Computed values

(001)-oriented SrMoO$_3$/P4mm-BaTiO$_3$/SrMoO$_3$ heterostructure with SrO-terminated electrodes under short-circuit boundary conditions, 17 cation planes thick, ending in TiO2, cubic perovskite SrMoO3 strained to fit the film, abrupt single-domain model, at the interface that the polarization points toward | r2SCAN+rVV10 (remark: not checked against measurements) | interfacial separation (outermost film cations to first electrode plane): 1.88 Å | first-layer buckling of the electrode: 0.05 Å | Q$_{Bader}$/A of the electrode's nearer half: 1.50 e/nm² | Bader atomic charge averaged over the film's outermost O atoms: -1.32 e | furthest extent of the film's oxygen beyond its last cation layer towards the electrode: 0.01 Å
V_O defect in amorphous In-Ga-Zn oxide, In/Ga/Zn = 5/1/3 | r2SCAN meta-GGA (remark: a learned potential made the glass; not checked against measurements; the RPA puts such levels lower in energy; leaves out sites that trap nothing; some of its traps are shallow in r2SCAN, and may ionise in a larger cell) | standard deviation among sites of the thermodynamic charge transition level (+2/0): 0.22 eV | std. dev. of ε(+2/0) across sites, each charge state taken after any hop to lower energy: 0.22 eV | standard deviation over sites of the +2/0 transition level, both charges at one site: 0.23 eV
low-density amorphous InGaZnO$_4$ (4.75 g/cm³), Zn atom (bonded to 4 O; to 3 O without the defect; 2.43 Å from the defect) at interstitial H (charge +1; as a hydroxyl; nearest metals Zn at 2.4 Å, In at 2.5 Å, Zn at 2.6 Å, Ga at 3.3 Å and Ga at 3.7 Å) | r2SCAN meta-GGA (remark: not checked against measurements; a learned potential made the glass; without the cell's charged background, about 0.2 eV higher per unit of positive charge; with the core hole its sign may differ) | initial-state Zn 1s binding energy relative to the average for zinc in the defect-free film: 0.30 eV | initial-state Zn 1s core-level shift (CLS) from the same atom's binding energy in the pristine structure: 0.23 eV
SiHI3 adsorbed on Cu(111) | r2SCAN+rVV10//rev-vdW-DF2 (remark: the same calculation in rev-vdW-DF2 missed its lab check; some starts fell apart, so it may be short-lived) | adsorption energy (negative values indicate binding): -1.15 eV | formation energy referenced to gas-phase HI, SiH$_4$ and H$_2$: -3.25 eV
N on O's site in amorphous Ga-Zn oxide (Ga:Zn = 1:5), at an O site originally bonded to Ga at 1.80 Å, Zn at 1.89 Å, Zn at 1.98 Å | HSE06 hybrid DFT (remark: a learned potential made the glass; not checked against measurements, and a related check on crystals missed; one site in one model) | reaction energy for filling the oxygen vacancy with ½N$_2$ (charge state 0 → -1, Fermi level at the CBM, negative if favorable): 0.68 eV | reaction energy for filling the oxygen vacancy with ½N$_2$ (charge state +2 → -1, Fermi level at the CBM, negative if favorable): -0.25 eV
gas-phase dissociative electron attachment e⁻ + Zn(SiMe3) → Zn + SiMe3⁻ | CCSD(T)//ωB97X-D3(BJ) (remark: not checked against measurements) | reaction threshold energy from thermochemistry at 0 K: -0.28 eV
clean TiN(100), dicarbonyl(methylcyclopentadienyl)(nitrosyl)molybdenum adsorbed on a full inhibitor layer of butanethiol (bound by BuSH → C4H9S* + ½ H2; 5.6 per nm²), less one molecule per cell,, at a gas pressure of 10 Pa, in a 1.78 nm² simulation cell | transition-state theory on r2SCAN+rVV10 (remark: not checked against measurements; the reference layer relaxed to a lower form; with estimated vibrations) | log10 θ$_{mol}$,eq (fractional, non-reactive) at 250 °C: -9.2
ferroelectric Pca2_1 Hf$_{0.5}$Zr$_{0.5}$O$_2$(001) film sandwiched between Mo(110) electrodes under short-circuit conditions, thickness 8 cation layers, ordered alloy, in-plane biaxial strain -1%, bcc-Mo strained to the film's lattice, single domain, abrupt interfaces, cubic fluorite as the polarization reference | LDA on r2SCAN+rVV10 geometries (remark: the same calculation in r2SCAN+rVV10 missed its lab check; includes any change in the interface's bonding) | Δφ$_{Bn}$ on switching P from pointing toward the electrode to pointing away from it: 0.00 eV
c-silicon, interstitial Fe atom ($\mathrm{Fe_{i}}$), charge +1, spin 3/2, about C3v symmetry, nucleus: Si with 4 Si at 2.36 to 2.42 Å and 1 Fe at 2.70 Å, 2.7 Å from the atom with the most spin, mean of 3 alike | DD-PBE0 on HSE06 geometries | Voronoi atomic spin population ρ: 0.022 electrons
L12 Al$_3$Lu [Pm-3m] | RPBE | lattice parameter a: 4.2226 Å [expt.: a = 4.191 Å (powder, X-ray diffraction)]
Mo(CO)2⁺ + NO dissociation channel of isolated Mo(CO)2(NO)⁺ | ωB97M-V//ωB97X-D3(BJ) (remark: not checked against measurements; unsure, as CCSD(T) disagrees) | 0 K dissociation energy: 2.52 eV
*CH$_3$CH(CH$_3$)OH → *CH$_3$CH(CH$_2$)OH + *H over Ni(111) | rev-vdW-DF2 | C-H separation at the saddle point for the dissociating bond: 1.53 Å | ν‡ (magnitude of the imaginary frequency, fixed slab): 917 1/cm | Bader charge on the adsorbate in the transition state (net): -0.12 e | zero-point energy correction to the forward activation energy: -0.16 eV
an O vacancy near the interface of HfO2 on Si(001), 2.6 Å into the amorphous HfO2 from interface 2, the lower (001) face of Si against HfO2, at a site bonded to 3 Hf | HSE06 hybrid DFT (remark: one site in one model; this method missed its lab check) | isotropic Hf-177 hyperfine coupling constant of the atom with the largest spin density, charge state +1: 168.6 MHz
aqueous-phase [Cu(C$_2$H$_4$NO$_2$)$_2$(H$_2$O)], square pyramidal, doublet, ligand bound by 2 amine N and 2 carboxyl O; ligand, in any protonation state: glycinate | ωB97M-V/SMD//B3LYP-D4 with 12 explicit outer waters | total IAO charge of the explicit outer hydration shell: -0.17 e
(101) surface of α-cristobalite SiO$_2$ with a single-silanol density of 4.9 nm⁻², C atom (in C9H17N2O3Zr; bonded to H, 2 C and Zr; one of 5 alike) of the adsorbed product of the step O-Zr(C5H5)(NMe2)2* + O3 → O-Zr(C5H5)(NMe2)(NMeCH2-OOOH)* (earlier: ZrCp(NMe2)3 binds at O-H and loses NMe2 as HNMe2), at a coverage of 0.61/nm² | HSE06 ΔSCF on r2SCAN+rVV10 geometries (remark: its lab check passed, but had no case like this; the product may have lower forms) | C 1s XPS peak position on a binding-energy scale zeroed at the adsorbate-free surface's vacuum level and calibrated with one measured line: 290.59 eV
gaseous AlH2(NHMe), name: dihydrido(methylamido)aluminium | ωB97X-D3(BJ) | center–ligand internuclear distance R(Al–H): 1.581 Å | internuclear separation R(Al–N): 1.768 Å | θ(H–Al–H): 124 deg | H–Al–N angle: 118 deg
perovskite LaPdO3, at the r2SCAN equilibrium geometry, lattice constants ordered c < a < b | HSE06 + Boltzmann transport with a constant mean free path (remark: the same calculation in r2SCAN missed its lab check; the mean Hall coefficient's sign depends on the scattering that is assumed; so anisotropic that a polycrystal's value can lie far from the mean) | ordinary Hall effect (OHE) coefficient in a weak a-axis magnetic field at 295 K (negative for electrons): -4.46 ×10⁻¹⁰ m³/C | ordinary R$_H$ at 295 K (H ∥ b, low-field limit, negative if electron-like): 2.44 ×10⁻¹⁰ m³/C | low-field ordinary R$_H$ (295 K, H ∥ c): -3.46 ×10⁻¹⁰ m³/C | direction-averaged initial slope dρ_H/dB of the ordinary Hall resistivity at 295 K (negative if electron-like): -1.82 ×10⁻¹⁰ m³/C
amorphous mixed oxide of indium, gallium and zinc in the atomic proportions 2:2:1, non-defective cell, melt-quench realization 4 | LAK ΔSCF on r2SCAN geometries (remark: such values missed their lab check; a learned potential made the glass) | avg. O 1s − In 3d BE separation shift (sample minus In$_2$O$_3$ crystal): 0.11 eV | change in the average O 1s − Ga 2p binding energy difference relative to crystalline β-Ga$_2$O$_3$: -0.21 eV | avg. O 1s − Zn 2p BE separation shift (sample minus ZnO crystal): -0.35 eV
SiMe3(OH) adsorbed on bare RuAl(110), non-dissociative adsorption, θ = 1.00 nm⁻² | vdW-DF2 | shortest bond from adsorbate O to surface Ru: 2.44 Å
bare W(110), reaction [C5H14NSi]* + HfCp2Cl2 → Cl* + [C5H14NSi]Hf(C5H5)2Cl* (HfCp2Cl2 = dichlorobis(cyclopentadienyl)hafnium) at a full inhibitor layer of (dimethylamino)trimethylsilane (bound by SiMe3(NMe2) → SiC5H14N* + ½ H2; 2.0 per nm²), 1.48 nm² cell | optB88-vdW//r2SCAN+rVV10 (remark: not checked against measurements) | E(adsorbed products) − E(separated reactants): 0.15 eV
AB-type thermal ALD of Ru on Ru(0001) (A = RuCp2, B = N$_2$H$_4$), doses: 10 Pa for 2 s then 100 Pa for 10 s, with 5 s purges | a mean-field microkinetic model on optB88-vdW//rev-vdW-DF2 (worse than guessing on published processes) (remark: this model missed its lab check; the model has no sink for the precursor's carbon, so any that stays limits growth; self-limited growth; the cycles swing, perhaps falsely, and their mean is taken) | net areal density of Ru atoms added per cycle at 400 °C: 0.98 atoms/nm²
GaN (000-1) face covered with adsorbed hydrogen, reaction GaH(g) + H* → GaH2* (insertion in a surface bond) at a surface N atom, 0.75 ML H coverage, 1.05 nm² surface cell | transition-state theory on r2SCAN+rVV10 (remark: not checked against measurements) | log10 of the rate constant in s⁻¹ from the adsorbed state at 700 °C: 7.3 | log10 of the rate constant in s⁻¹ from the adsorbed state at 900 °C: 8.3 | log10 of the rate constant in s⁻¹ from the adsorbed state at 1100 °C: 9.0
hydroxylated monoclinic ZrO$_2$(-111) facet bearing 4.5 bridging OH groups per square nanometer, reaction O-H* + HfCp(OMe)3 → O-Hf(OMe)3* + CpH (HfCp(OMe)3 = (cyclopentadienyl)trimethoxohafnium), at a gas pressure of 10 Pa, in a 1.33 nm² simulation cell | transition-state theory on ωB97M-V//r2SCAN+rVV10 (remark: r2SCAN+rVV10 missed its lab check on sticking probabilities; includes a rearrangement of the surface) | Arrhenius activation energy of the reaction from the adsorbed state at 250 °C: 1.00 eV | log10[k(250 °C)/s⁻¹] for the adsorbed precursor state reacting: 4.7
an isolated pair of neutral O and Cs atoms, lowest electronic state found, head-on collision, by centre-of-mass energy | scalar-relativistic r2SCAN (remark: not checked against measurements) | r$_{min}$ at 1000 eV: 0.4767 Å | r$_{min}$ at 3000 eV: 0.3107 Å
Ge–Si bond cleavage in Ge(GeH$_3$)$_2$(OH)-SiH$_3$ (a cluster model of SiGe) by OH⁻ in aqueous solution, explicit solvation by 3 further H2O, 1 mol dm⁻³ etchant, by an associative mechanism | ωB97M-V/SMD//B3LYP-D4 (remark: this method missed its lab check) | G$_{rel}$ of the reactant complex (RC) at 25 °C, with the infinitely separated reactants set to zero: 14.4 kJ/mol | first transition-state free energy with respect to infinitely separated reactants (germanium–oxygen bond formation and hydrogen transfer, 25 °C): 31.7 kJ/mol | relative Gibbs energy of intermediate 1 (adduct, 25 °C, separated reactants = 0): 30.7 kJ/mol | free energy of the second transition state (Ge–Si bond breaking) relative to the isolated reactants at 25 °C: 80.2 kJ/mol | relative Gibbs energy ΔG of INT2 (bond cleaved, incoming group bound to the central atom, 25 °C, separated reactants as zero): 75.1 kJ/mol | free energy of the third activated complex (H transfer) relative to the sum of the individual reactant free energies at 25 °C: 87.9 kJ/mol
gas-phase reaction Al(CH3)3 + Si(OH)(CH3)(OSiH3)2 → Al(OSi(CH3)(OSiH3)2)(CH3)2 + CH4, second reactant: a molecular model of a silanol beside a methyl; surface modeled: a low-k organosilicate | transition-state theory with Eckart tunneling on PBE0-D3(BJ)//ωB97X-D3(BJ) (remark: not checked against measurements; overstated, as the saddle lies below the reactants) | decadic logarithm of the reaction rate constant in cm³ per molecule per second at 100 °C in the high-pressure limit: -11.5 | decadic logarithm of the reaction rate constant in cm³ per molecule per second at 200 °C in the high-pressure limit: -12.5 | decadic logarithm of the reaction rate constant in cm³ per molecule per second at 300 °C in the high-pressure limit: -13.1 | decadic logarithm of the reaction rate constant in cm³ per molecule per second at 400 °C in the high-pressure limit: -13.5
amorphous Si3N4 with 4.3 NH2 and 4.3 NH per nm², reaction [C2H3O2]* + Ru(EtCp)(NC4H4) → EtCp* + [C2H3O2]Ru(NC4H4) (Ru(EtCp)(NC4H4) = (ethylcyclopentadienyl)(pyrrolyl)ruthenium) at a full inhibitor layer of acetic acid (bound by AcOH + NH2* → C2H3O2* + NH3; 4.3 per nm²), less one molecule per cell,, 1.16 nm² cell, gas at 10 Pa | transition-state theory on ωB97M-V//r2SCAN+rVV10 (remark: not checked against measurements; from a constrained structure, not a true saddle; its edge-sharing tetrahedra may be unusually reactive; one patch of a glass that a learned potential made; the slab has a lower form; with estimated vibrations) | log10[k(250 °C)/s⁻¹] for the adsorbed precursor state reacting: -39.2
amorphous SiN:H network in which H makes up 20% of the atoms (Si$_{44}$N$_{62}$H$_{26}$ cell), reaction Si-H + HBr → Si-Br + H2 of one molecule with one Si-H bond, 3 typical bonds, averaged | rev-vdW-DF2 on r2SCAN+rVV10 geometries (remark: barely checked against measurements; the glass is a bond-switching model; probably about 0.2 eV too low, to judge by coupled cluster on molecules; many such bonds gave no path) | relative TS energy ΔE$_{TS}$ (w.r.t. the gas-phase reactant and guest-free glass): 1.59 eV | activation energy E$_a$ from the lowest-energy pre-reaction state at the bond: 0.69 eV
4H-silicon carbide, Sb incorporated on the Si sublattice ($\mathrm{Sb_{Si}}$), polytype 4H, h site of the Si sublattice, defect charge +1 | HSE06 hybrid DFT (remark: from a small supercell, whose images affect the defect strongly) | interatomic separation r(Sb-C) for the 3 C atoms closest to Sb: 2.04 Å | longitudinal force constant Φ$_L$(Sb–C) for the 3 C atoms nearest to Sb: 15.0 eV/Å² | separation between antimony and its 4th closest neighboring carbon atom: 2.05 Å | spring constant along the line from antimony to the 4th closest carbon atom: 14.1 eV/Å²
Si(111)/SiO$_2$ interface, Si dangling bond (backed by three Si, a centre of the Pb family) near the interface, 1.1 Å from interface 1 on the Si side | HSE06 hybrid DFT (remark: one site in one model) | total spin moment in charge state -1: 0.00 μB | shortest bond length of the Si atom, to Si, charge state -1: 2.353 Å | IAO-based partial atomic charge on Si at total charge -1: -0.26 e
subsurface interstitial O under the Co/Si-terminated CoSi(100) surface, 1.3 O atoms/nm², most stable site 2.15 to 4.3 Å deep | rev-vdW-DF2 (remark: this method missed its lab check on pure metals) | relative energy (on-surface oxygen taken as zero): 3.32 eV
aluminum [Fm-3m], cadmium on the aluminum sublattice at the γ$_{us}$ configuration for (111) slip by 1/6[11-2] | PBEsol on r2SCAN geometries (remark: not checked against measurements) | E$_{seg}$ at the site nearest the fault plane, negative for binding: -0.052 eV